{"compound": "Mg₈Ca₃BaN₈", "space_group": "P3̄m1", "method": "r2SCAN", "cell volume per atom [Å³/atom]": 14}
{"compound": "AlNbSb", "space_group": "P4/nmm", "method": "r2SCAN", "cell volume per atom [Å³/atom]": 20}
{"compound": "Al₃SbP₂", "space_group": "P4̄2₁m", "method": "r²SCAN+rVV10", "cell volume per atom [Å³/atom]": 23}
{"compound": "In₂CdO₄", "space_group": "Pnma", "measured": "In2CdO4 (Fd-3m): volume = 13.75 Å³/atom (diffraction)", "method": "LDA", "cell volume per atom [Å³/atom]": 12}
{"compound": "AcGe₃", "space_group": "P6₃/mmc", "method": "r2SCAN", "cell volume per atom [Å³/atom]": 24}
{"compound": "kyanite (Al₂SiO₅)", "measured": "volume = 9.17 Å³/atom (diffraction)", "method": "r2SCAN", "cell volume per atom [Å³/atom]": 9}
{"compound": "GaSr₂NaK₂As₂Te₂", "space_group": "Ibam", "method": "r2SCAN", "cell volume per atom [Å³/atom]": 32}
{"compound": "KSc3S5", "space_group": "C2/m", "method": "r²SCAN+rVV10", "cell volume per atom [Å³/atom]": 22}
{"compound": "Ca3NTe", "space_group": "Pm-3m", "method": "r2SCAN", "cell volume per atom [Å³/atom]": 23}
{"compound": "SnV2Br6", "space_group": "P-1", "method": "r²SCAN+rVV10", "cell volume per atom [Å³/atom]": 29}
{"compound": "AlGaS₃", "space_group": "R3m", "method": "r²SCAN+rVV10", "cell volume per atom [Å³/atom]": 20}
{"compound": "Nb4Pb2C3", "space_group": "R-3m", "method": "r2SCAN", "cell volume per atom [Å³/atom]": 17}
{"compound": "CuAg₂AsO₄", "space_group": "P1", "method": "r²SCAN+rVV10", "cell volume per atom [Å³/atom]": 13}
{"compound": "In₂YBa₃O₄", "space_group": "P4̄2m", "method": "r2SCAN", "cell volume per atom [Å³/atom]": 23}
{"compound": "Cu₂₄BiAs₇SeS₃₁", "space_group": "Cm", "method": "r²SCANh", "cell volume per atom [Å³/atom]": 18}
{"compound": "Tl3InZr2O10", "space_group": "P-1", "method": "r2SCAN", "cell volume per atom [Å³/atom]": 13}